Calculated properties

[LDA] Mg1 Pb1 S2 (space group R3m): cell volume per atom = 28 Å^3/atom
[r2SCAN] GeSiCSn (space group Cm), +0.75% biaxial strain in the (001) plane: cell volume per atom = 19 Å^3/atom
[MS2] rocksalt InP: cell volume per atom = 21 Å^3/atom [lab value: InP (F-43m): volume = 25.41 Å³/atom (diffraction)]
[PET-OMat-S (machine-learned potential)] AgAsSe2 (space group P4/mmm): cell volume per atom = 21 Å^3/atom [lab value: AgAsSe2 (R-3m): volume = 22.54 Å³/atom (diffraction)]
[GFN1-xTB (tight binding)] Al3 As2 P1 (space group P3m1), 2 GPa: cell volume per atom = 21 Å^3/atom
[SevenNet-l3i5 (machine-learned potential)] Ga1 Sn1 (space group Imm2), +1% isotropic strain within the (001) plane (remark: doubtful: it relaxed to a cell whose proportions differ from the given one's by over 8%): cell volume per atom = 24 Å^3/atom
[PBE] Al1 O6 Sm2 Ti1 (space group P4/mmm): cell volume per atom = 11 Å^3/atom
[r2SCAN] Ge2 Hf1 O6 Zr1 (space group Pmm2): cell volume per atom = 14 Å^3/atom
[PBE+D3(BJ)] Li2BeSiO4 (space group Pc): cell volume per atom = 9 Å^3/atom [lab value: volume = 8.88 Å³/atom (diffraction)]
[PET-OMat-S (machine-learned potential)] Cu1 Ge2 (space group I4/mcm), initial structure: Fmmm: cell volume per atom = 16 Å^3/atom
[optB88-vdW] w-BAs: cell volume per atom = 14 Å^3/atom [lab value: BAs (F-43m): volume = 13.63 Å³/atom (diffraction)]
[PBE] wurtzite Si0.5Ge0.5: cell volume per atom = 22 Å^3/atom